Simulation summary

- Mn4RuCo3 (space group Pmmm), Ag substituting for Ru, 1 in 4: MACE-MPA-0 (machine-learned potential) substitution energy E_sub 1.35 eV
- KInGe2O6 (space group C2/c), (001) surface, 5.4 Å film: DFT (LDA) E_vac − E_CBM 5.34 eV
- tetragonal YOCl (space group P4/nmm), (100) surface, 5.8 Å film: DFT-PBEsol surface formation energy 0.93 J/m^2
- In3P2Sb (space group Cmc21), (110) surface, 12.7 Å film: HISS+SOC IP 5.52 eV
- monoclinic PtTe5 (space group P2/m), (100) surface, 5.1 Å thick film: r2SCAN+SOC work function φ 4.93 eV
- SrGeF (space group R-3m): PET-MAD-S 1.6 (machine-learned potential) average volume per atom 20.8 Å^3/atom
- tetragonal Pu2BiSb (space group P4/mmm): DFT-PBEsol DOS near EF (about ±0.4 eV) 3.710 states/eV per atom, spin polarization near the Fermi level 93.47 %, ω_max(Γ) of the simulation cell 131.6 1/cm, largest atomic spin magnetic moment 4.896 Bohr magnetons, ΔH_mix relative to PuBi (Fm-3m) and PuSb (Fm-3m) 6.479 meV/atom
- orthorhombic BeCdSi2P4 (space group Ama2): DFT (r2SCAN) DOS near EF (about ±0.4 eV) 0.110 states/eV per atom
- monoclinic HgZn2SSe2 (space group Cm), neutral missing S atom, 36-atom supercell, elemental reference states: PET-OMat-S (machine-learned potential) formation energy 1.80 eV
- hexagonal ScZrSe3 (space group P-6c2): SCAN (remark: doubtful: it includes the strain energy of another functional's geometry) ΔHf -1.69 eV per atom
- Ir3Co4 (space group R-3m): DFT (LDA) magnetization M 0.92 μB/atom
- rhombohedral ordered Cd0.4Zn0.6S0.4Te0.6 (space group R3m), neutral Zn self-interstitial, 30-atom supercell, elemental reference states: WC (remark: doubtful: it includes the strain energy of another functional's geometry) formation energy 0.81 eV
- orthorhombic CaTi2O4 (space group Cmcm), Ti-site Fe, 1/12 substitution: DFT (r2SCAN) unit cell dimension a 3.067 angstrom, lattice constant b 9.724 angstrom, unit-cell edge length c 10.05 angstrom, doped-site bond distance d_avg, averaged over the 6 nearest neighbours 2.134 angstrom, relative change in mean atomic volume 0.204 %
- orthorhombic SrCuO2 (space group Cmcm): DFT (r2SCAN) unit cell dimension a 3.597 angstrom, lattice constant b 16.18 angstrom, unit-cell edge length c 3.918 angstrom [experiment: a = 3.58, b = 16.33, c = 3.92 Å (on the paper's own axes)]
- orthorhombic zinc tantalate (ZnTa2O6) (space group Imm2): DFT (r2SCAN) (remark: doubtful) hole effective mass (harmonic mean over directions) 1.616 m_e
- monoclinic ordered In0.5Ga0.5Se (space group C2/m), 2D slab, 1-layer slab: HSE12 calculated min. direct gap 2.903 eV